DFT results

- hexagonal GaP: r2SCAN meta-GGA ρ 4.127 g/cm^3, mean nearest-neighbour distance 2.358 Å, a-axis length 3.842 Å, c-axis length 6.339 Å, avg. NN distance at the Ga site (4 neighbors) 2.361 Å; vs measured: GaP (P63mc): a = 3.842, c = 6.335 Å (nanostructure, synchrotron X-ray diffraction); GaP (cubic -43m, F-43m): density = 4130 kg/m³
- ZnAl2P2I2 (R3m): rVV10 ρ 3.752 g/cm^3, mean nearest-neighbour distance 2.569 Å, a-axis length 3.970 Å, c-axis length 84.67 Å, avg. NN distance at the Al site (3 neighbors) 2.553 Å
- BeO (F-43m): DFT (PBE) ρ 2.970 g/cm^3, mean nearest-neighbour distance 1.656 Å, a-axis length 3.824 Å, closest interatomic contact involving beryllium 1.656 Å; vs measured: BeO (wurtzite, P63mc): density = 3.01 g/cm³ (X-ray density)
- TiMoCu2 (P4mm): DFT (PBEsol) ρ 8.229 g/cm^3, mean nearest-neighbour distance 2.591 Å, a-axis length 3.144 Å, c-axis length 5.531 Å, avg. NN distance at the Mo site (10 neighbors) 2.668 Å
- tetragonal BaFe2PBi (I4mm): DFT (PBEsol) ρ 7.847 g/cm^3, mean nearest-neighbour distance 2.477 Å, a-axis length 3.884 Å, c-axis length 13.72 Å, avg. NN distance at the Bi site (4 neighbors) 2.569 Å
- rhombohedral VAlGe2 (R3m), at 20 GPa: DFT (PBEsol) ρ 6.848 g/cm^3, mean nearest-neighbour distance 2.537 Å, minimum distance from V to its nearest neighbors 2.558 Å, largest V–ligand distance in the first coordination shell 2.730 Å, ΔV/V0 -25.12 %
- NbCrSi (P-62m): DFT (PBEsol) ρ 7.006 g/cm^3, mean nearest-neighbour distance 2.458 Å, a-axis length 6.586 Å, c-axis length 3.274 Å, avg. NN distance at the Cr site (12 neighbors) 2.703 Å; vs measured: density = 6.6 g/cm³ (Fe2P type, direct density measurement), a = 6.597, c = 3.354 Å (Fe2P type)
- La5Sb3 (P63/mcm): DFT (PBE) ρ 6.663 g/cm^3, mean nearest-neighbour distance 3.261 Å, a-axis length 9.561 Å, c-axis length 6.673 Å, avg. NN distance at the Sb site (11 neighbors) 3.517 Å; vs measured: a = 9.42, c = 6.62 Å (D8_8)
- Sr2HfZrO6 (P4/mmm): DFT (PBEsol) ρ 6.425 g/cm^3, mean nearest-neighbour distance 2.230 Å, a-axis length 4.119 Å, c-axis length 8.239 Å, avg. NN distance at the Sr site (12 neighbors) 2.913 Å
- orthorhombic Sn2ZrPb3O9 (Cmm2): DFT (PBE) ρ 8.412 g/cm^3, mean nearest-neighbour distance 2.143 Å, a-axis length 5.844 Å, lattice constant b 17.54 Å, c-axis length 4.215 Å, average distance from the Sn site to the atoms in its nearest-neighbour shell 2.036 Å
- trigonal CoMo2MnGe2 (P3m1): DFT (PBEsol) (remark: doubtful) ρ 9.206 g/cm^3
- trigonal AuInSb2 (P3m1): r2SCAN meta-GGA ρ 7.282 g/cm^3, mean nearest-neighbour distance 2.714 Å, a-axis length 4.327 Å, c-axis length 7.811 Å, avg. NN distance at the Au site (4 neighbors) 2.688 Å
- HfCrN2 (P-6m2): DFT (PBEsol) ρ 10.77 g/cm^3, mean nearest-neighbour distance 2.127 Å, a-axis length 2.989 Å, c-axis length 5.149 Å, avg. NN distance at the Cr site (6 neighbors) 2.100 Å
- hexagonal ReSTe (P63mc): PBE+D3(BJ) ρ 9.652 g/cm^3, mean nearest-neighbour distance 2.500 Å, a-axis length 3.236 Å, c-axis length 13.12 Å, avg. NN distance at the Re site (6 neighbors) 2.571 Å
- sphalerite ZnSe, uniaxially strained by -2.4% along [110]: DFT (PBEsol) ρ 5.404 g/cm^3, mean nearest-neighbour distance 2.429 Å, minimum distance from Se to its nearest neighbors 2.429 Å, largest Se–ligand distance in the first coordination shell 2.439 Å, mean transverse strain ε_trans 0.717 %; vs measured: unstrained ZnSe (F-43m): density = 5.26 g/cm³ (theoretical density)
- orthorhombic PbAu2P2 (Cmcm): DFT (PBE) ρ 10.16 g/cm^3, mean nearest-neighbour distance 2.424 Å, a-axis length 3.317 Å, lattice constant b 11.53 Å, c-axis length 11.33 Å, avg. NN distance at the P site (4 neighbors) 2.298 Å; vs measured: a = 3.236, b = 11.371, c = 11.218 Å (X-ray diffraction, on the paper's own axes)
- wurtzite CdS: DFT (PBE) ρ 4.594 g/cm^3, mean nearest-neighbour distance 2.568 Å, a-axis length 4.200 Å, c-axis length 6.836 Å, avg. NN distance at the Cd site (4 neighbors) 2.569 Å; vs measured: density = 4.82 g/cm³ (hexagonal, 298 K), a = 4.135, c = 6.749 Å (hexagonal)
- trigonal ordered ZrS0.25Se0.25Te1.5 (P3m1): rev-vdW-DF2 ρ 6.011 g/cm^3, mean nearest-neighbour distance 2.827 Å, a-axis length 3.837 Å, c-axis length 26.90 Å, avg. NN distance at the Zr site (6 neighbors) 2.854 Å
- monoclinic AuLiNa6S4 (C2/m): DFT (PBEsol) ρ 2.859 g/cm^3, mean nearest-neighbour distance 2.534 Å, a-axis length 13.79 Å, lattice constant b 6.891 Å, c-axis length 6.359 Å, ∠(a, c) of the conventional cell 115.4 degrees
- Y2In3AlN6 (Amm2): r2SCAN meta-GGA ρ 6.836 g/cm^3, mean nearest-neighbour distance 2.186 Å, a-axis length 4.735 Å, lattice constant b 4.728 Å, c-axis length 13.74 Å, avg. NN distance at the Y site (6 neighbors) 2.375 Å
- monoclinic W5ZrN6 (C2/m): DFT (PBEsol) ρ 14.11 g/cm^3, mean nearest-neighbour distance 2.085 Å, a-axis length 9.817 Å, lattice constant b 4.189 Å, c-axis length 6.359 Å, ∠(a, c) of the conventional cell 99.82 degrees
- cubic Ni4N (P-43m): DFT (PBEsol) ρ 8.013 g/cm^3, mean nearest-neighbour distance 1.733 Å, a-axis length 3.722 Å, average distance from the Ni site to the atoms in its nearest-neighbour shell 1.733 Å
- CdHgTe2 (P3m1): DFT (PBE) ρ 6.451 g/cm^3, mean nearest-neighbour distance 2.872 Å, a-axis length 4.688 Å, c-axis length 7.684 Å, avg. NN distance at the Hg site (4 neighbors) 2.878 Å
- hexagonal ScBN2 (P-6m2): rev-vdW-DF2 ρ 3.414 g/cm^3, mean nearest-neighbour distance 1.834 Å, a-axis length 3.009 Å, c-axis length 15.60 Å, avg. NN distance at the Sc site (3 neighbors) 1.900 Å